First-principles data

Q: What does r2SCAN meta-GGA give for BaMgNiH4 [P213]?
A: The first-neighbor distance r(Ni–H) is 1.58 angstrom, the first-neighbor distance r(Mg–H) is 2.19 angstrom and the first-neighbor distance r(Ba–H) is 2.64 angstrom.

Task: estimate the r2SCAN meta-GGA result for Zr<sub>5</sub>SnGe<sub>2</sub> (zirconium tin germanide) [No. 140].
Answer: D(E<sub>F</sub>) 0.88 per eV per atom

Q: What does r2SCAN meta-GGA give for Nb10Ge6S [P-31m]?
A: The main component V<sub>zz</sub> of the EFG tensor at Ge is 8.37 ×10²¹ V/m², the η<sub>Q</sub>(Ge) is 0.58, the absolute value of eQV_zz/h at the germanium nucleus is 39.7 MHz, the highest pure quadrupole resonance frequency of germanium is 6.43 MHz, the main component V<sub>zz</sub> of the EFG tensor at S is -0.20 ×10²¹ V/m² and the η<sub>Q</sub>(S) is 0.00.

Task: estimate the r2SCAN meta-GGA result for YMn3Ni2 [Cmmm].
Answer: D(E<sub>F</sub>) 0.62 per eV per atom

In the lab, C6H4N2O (P21/c) shows a volume of 10.66 Å³/atom (295 K, diffraction).
Task: estimate the r2SCAN+rVV10 result for C<sub>6</sub>H<sub>4</sub>N<sub>2</sub>O [No. 14].
Answer: cell volume per atom 10.0 Å^3/atom

Task: estimate the r2SCAN meta-GGA result for intermetallic Ba<sub>2</sub>AuSn [No. 11].
Answer: D(E<sub>F</sub>) 0.60 per eV per atom

Task: estimate the r2SCAN meta-GGA result for intermetallic Sc<sub>6</sub>Ag<sub>5</sub>Al [No. 65].
Answer: unscreened free-carrier plasma energy ħω_p 3.44 eV, lowest bare plasma energy over all polarisations 3.16 eV, lowest plasmon excitation energy 11.49 eV, localized surface plasmon resonance quality factor −ε<sub>1</sub>/ε<sub>2</sub> at 633 nm 0.19, solar absorptance α<sub>s</sub> (opaque) 44 % and light transmittance τ<sub>v</sub> of a 10 nm layer 43 %

Q: What does r2SCAN meta-GGA give for intermetallic CaCu<sub>4</sub>Au<sub>8</sub> [No. 139]?
A: The mean Bader basin volume V<sub>Bader</sub> of Ca is 13.0 Å³, the mean Bader basin volume V<sub>Bader</sub> of Cu is 11.4 Å³ and the mean Bader basin volume V<sub>Bader</sub> of Au is 19.8 Å³.

Task: estimate the r2SCAN+U+rVV10 result for Mn(N<sub>2</sub>H<sub>5</sub>)Cl<sub>3</sub>·2H<sub>2</sub>O [No. 14].
Answer: main component V<sub>zz</sub> of the EFG tensor at Mn 0.72 ×10²¹ V/m², η<sub>Q</sub>(Mn) 0.72, absolute value of eQV_zz/h at the manganese nucleus 5.76 MHz and highest pure quadrupole resonance frequency of manganese 1.59 MHz

Q: What does r2SCAN+rVV10 give for ScSI [Pmmn]?
A: The b-axis electron effective mass is 0.97 mₑ, the m<sub>e</sub>*[100] is 3.7 mₑ and the electron effective mass along the c axis is 4.9 mₑ.

Q: What does r2SCAN meta-GGA give for Mg2Au3Zn [P4/mmm]?
A: The average partial charge on magnesium by Bader partitioning is 1.63 e, the average partial charge on gold by Bader partitioning is -1.27 e and the average partial charge on zinc by Bader partitioning is 0.57 e.

Q: What does r2SCAN+U give for NpMoO<sub>4</sub>(OH)<sub>2</sub> [No. 2]?
A: The Np magnetic moment is 1.75 Bohr magnetons and the Mo magnetic moment is 0.52 Bohr magnetons.

Task: estimate the r2SCAN meta-GGA result for intermetallic Mg<sub>4</sub>AgIn<sub>2</sub> [No. 65].
Answer: compression modulus 46 GPa

Task: estimate the r2SCAN meta-GGA result for BaPrNpO<sub>6</sub> (barium praseodymium neptunium oxide) [No. 163].
Answer: cell volume per atom 18.4 Å^3/atom

Task: estimate the r2SCAN+rVV10 result for Tl<sub>2</sub>In<sub>3</sub>At<sub>5</sub> [No. 12].
Answer: cell volume per atom 43.0 Å^3/atom

Task: estimate the r2SCAN meta-GGA result for intermetallic Ca<sub>3</sub>Ru<sub>2</sub>Zn<sub>9</sub> [No. 71].
Answer: volume-normalized absorption cross section of a small nanosphere in water (400–700 nm) 19 μm²/μm³ and volume-normalized absorption cross section of a small nanosphere in water (700–1350 nm) 4.2 μm²/μm³